Calculated properties

| compound | symmetry | case | theory | remark | result | measured |
|---|---|---|---|---|---|---|
| InAsSe | Pbam, orthorhombic | (100) surface | r2SCAN+rVV10 | - | surface energy σ 0.18 J m⁻² | - |
| (NO$_{2}$)$_{8}$Sb$_{7}$(AsF$_{6}$)F$_{42}$ | Immm, orthorhombic | - | optB86b-vdW | - | net magnetization 0.00 μ_B/atom | - |
| La$_{6}$MgSi$_{2}$ | Immm, orthorhombic | - | DFT-r2SCAN | - | net magnetization 0.09 μ_B/atom | - |
| Li$_{2}$HgSiSe$_{4}$ | I-42m, tetragonal | - | DFT-r2SCAN | - | V/N 24.0 Å³/atom | - |
| Co$_{13}$Pd$_{2}$ | P-1, triclinic | - | r2SCAN, harmonic | - | minimum optical phonon frequency at q = 0 (r2SCAN, imaginary given as negative) 65 cm⁻¹; highest Γ-point phonon frequency without LO-TO splitting (r2SCAN) 292 cm⁻¹; lowest r2SCAN vibrational frequency among modes that double the unit cell (negative for an imaginary mode) 44 cm⁻¹; largest-magnitude imaginary frequency in the r2SCAN phonon spectrum (shown as negative, 0 if none) 0 cm⁻¹; r²SCAN maximum phonon frequency ω$_{max}$ 304 cm⁻¹; average phonon frequency (r2SCAN) 190 cm⁻¹ | - |
| La$_{8}$Cu$_{7}$CrO$_{24}$ | Pm-3m, cubic | - | r2SCAN+U | the magnetic order is undecided | max. atomic moment 1.63 μB; magnetisation μ$_{0M}$ 0.08 T; magnitude of the spin polarization at the Fermi level 53 % | - |
| Nb$_{5}$Cu | P4/mmm, tetragonal | (001) surface | DFT-r2SCAN | - | surface energy σ 2.16 J m⁻² | - |
| Lu$_{4}$SiS$_{3}$ | I4/mmm, tetragonal | - | DFT-PBEsol | - | modulus of rigidity 64 GPa; tensile modulus 158 GPa | - |
| La$_{2}$ZrO$_{5}$ | Pnma, orthorhombic | - | r2SCAN+rVV10 | - | V/N 15.5 Å³/atom | - |
| ZrMnPt$_{6}$ | P4/mmm, tetragonal | - | DFT-r2SCAN | - | modulus of rigidity 94 GPa; tensile modulus 247 GPa | - |
| Zn$_{5}$TeS$_{4}$ | I-4m2, tetragonal | - | r2SCAN+rVV10 | - | net magnetization 0.00 μ_B/atom | - |
| Tb3Co2Ge4 | C2/m | (20-3) surface | DFT-r2SCAN | - | electron work function 3.57 eV | - |
| Mn$_{2}$CoGa | Imm2, orthorhombic | - | DFT-r2SCAN | the magnetic order is undecided | net magnetization 0.00 μ_B/atom | Mn2CoGa (F-43m): saturation moment per atom = 0.505 μB (polycrystal, SQUID magnetometry at 5 K in 5 T) |
| Pt$_{15}$WSe$_{16}$ | Fmm2, orthorhombic | - | DFT-r2SCAN | - | calculated band gap E$_{g}$ 0.00 eV | - |
| ethenetetracarbonitrile | P2$_{1}$/c, monoclinic | - | DFT-HSE06 | - | calculated band gap E$_{g}$ 3.00 eV | - |
| BaMgBiF | P4/nmm | Si on Bi's site | the study of a defect (r2SCAN+rVV10, against HSE06's band edges) | - | formation energy of the defect with the Fermi level at mid-gap, under growth conditions that favour it 0.33 eV | - |
| cubic barium metastannate | Pm-3m, cubic | - | QSGW | - | minimum direct band gap (QSGW) 4.76 eV | smallest direct gap = 3.57 eV (cubic perovskite, single crystal, 300 K, STEM-EELS) |
| (10-12)-oriented hexagonal DyPt2In surface | P6_3/mmc | - | DFT-PBEsol | - | electron work function 3.91 eV | - |
| Ca$_{2}$PtRhO$_{6}$ | C2/m, monoclinic | - | DFT-r2SCAN | - | max. atomic moment 0.47 μB; magnetisation μ$_{0M}$ 0.00 T; energy gain of the FM state over the most stable alternative spin configuration -10 meV per magnetic atom | - |
| In$_{2}$SeS | P3m1, trigonal | neutral Se vacancy defect, Se-rich | r2SCAN+rVV10 | - | defect formation energy 2.36 eV | - |
| Cu$_{6}$ZnIn | Pmm2, orthorhombic | - | DFT-r2SCAN | - | ρ 9.06 g cm⁻³; formation energy with respect to competing phases 28 meV/atom; cohesion energy 3.43 eV/atom; N(E$_{F}$) 0.28 per eV per atom | - |
| V$_{3}$SiN | Cmcm, orthorhombic | - | r2SCAN, harmonic | - | minimum optical phonon frequency at q = 0 (r2SCAN, imaginary given as negative) 151 cm⁻¹; highest Γ-point phonon frequency without LO-TO splitting (r2SCAN) 639 cm⁻¹; lowest r2SCAN vibrational frequency among modes that double the unit cell (negative for an imaginary mode) 27 cm⁻¹; r²SCAN maximum phonon frequency ω$_{max}$ 649 cm⁻¹ | - |
| Hf$_{2}$TiSi$_{2}$ | P4/mbm, tetragonal | (100) surface | DFT-PBEsol | - | surface energy σ 2.39 J m⁻² | - |
| niobium dioxide fluoride | Cc, monoclinic | (010) surface | r2SCAN+rVV10 | a learned potential puts a cut that couldn't be used 0.06 J/m² lower | electron affinity E$_{ea}$ calculated with a semilocal XC functional 5.62 eV; ionisation potential from a semi-local functional 8.63 eV | - |
| yttrium oxyorthosilicate | C2/c, monoclinic | - | DFT-HSE06 | - | calculated minimum vertical gap between the valence and conduction bands 6.20 eV | - |
| wolframite InTaO4 | P2/c | (010) surface | the study of adsorption in HSE06+D4 (starting from r2SCAN's structures) | - | OH adsorption energy (HSE06+D4) 2.10 eV | - |
| AlTi$_{2}$O$_{5}$ | Cmcm, orthorhombic | - | r2SCAN+U | - | modulus of rigidity 83 GPa; tensile modulus 219 GPa | - |
| Mg$_{2}$ZnS$_{3}$ | Cc, monoclinic | - | DFT-r2SCAN | - | ρ 2.70 g cm⁻³; formation energy with respect to competing phases 29 meV/atom; cohesion energy 3.70 eV/atom | - |
| LaPd$_{2}$Au$_{4}$ | I4/mmm, tetragonal | (110) surface | the study of adsorption in HSE06 (starting from r2SCAN's structures) | - | OH adsorption energy (HSE06) -0.60 eV; hybrid-DFT (HSE06) adsorption energy for *O 0.83 eV; ΔE$_{ads}$(O) − ΔE$_{ads}$(OH) (HSE06) 1.43 eV | - |
| scandium monocarbide | Pnma, orthorhombic | single sulfur impurity atom | DFT-PBEsol | - | solution energy of S on the C site -1.57 eV; E$_{sol}$(S_C) at the solubility limit 2.36 eV; S_C defect relaxation volume ΔV$_{rel}$ 7.8 Å^3 | - |
| Ba$_{5}$OS$_{4}$ | R-3m, rhombohedral | - | DD-r2SCANH with spin-orbit coupling | - | DD-r2SCANH minimum direct gap minus fundamental gap 0.12 eV | - |
| BaMn3O6 | C2/m | - | r2SCAN, with faces that a learned potential relaxed and DFT didn't | - | formation energy of a 5 nm nanoparticle from MLIP-relaxed slabs (no DFT relaxation) -2.217 eV/atom | - |